Calculated properties

Compound; Space group; expt.; Theory; Calculated electronic band gap [eV]
SrY2TiN4; Cmcm; -; HSE; 2.3
Cu₅AgAl₆; P2/m; -; r²SCAN; 0.0
Sr₃TiNb₂O₉; P3̄m1; -; r²SCAN+U; 0.0
Ca₂TeI₂; R3̄m; -; HSE; 3.4
CO₂; P4₂/mnm; -; r²SCAN+rVV10; 7.2
Sc₇RhCl₁₂; R3̄; -; HSE; 0.6
Bi₂Se₃; P2₁/m; Bi2Se3 (rhombohedral alpha, R-3m): band gap = 0.35 eV; HSE; 1.4
LaAgZn₂; Cmcm; -; r²SCAN; 0.0